Experiment gives NiTe2 (P-3m1) a band gap of 0 eV (a metal, no gap). With r2SCAN meta-GGA, we obtain for CdI2-type NiTe<sub>2</sub> a calculated bandgap energy of 0.0 eV.
As measured, TiO2 (TiO2 (B), C2/m) has a band gap of 3.0 eV (n-type). With BLYP, we obtain for the (100) surface of TiO<sub>2</sub>(B) (d<sub>slab</sub> = 5.8 Å) a calculated bandgap energy of 3.4 eV.
Experimentally, bulk NbS2 (P63/mmc) has a band gap of 0 eV (a metal, no gap). Calculations on a 2D sheet of 3R-NbS<sub>2</sub> (layer number N = 1) with DFT (PBEsol) yield a calculated bandgap energy of 0.0 eV.
Calculations on the (10-10) B<sub>6</sub>N<sub>3</sub>As<sub>2</sub>P surface (P31m, No. 157) (d<sub>slab</sub> = 8.9 Å) with DFT (PBEsol) yield a calculated bandgap energy of 0.3 eV.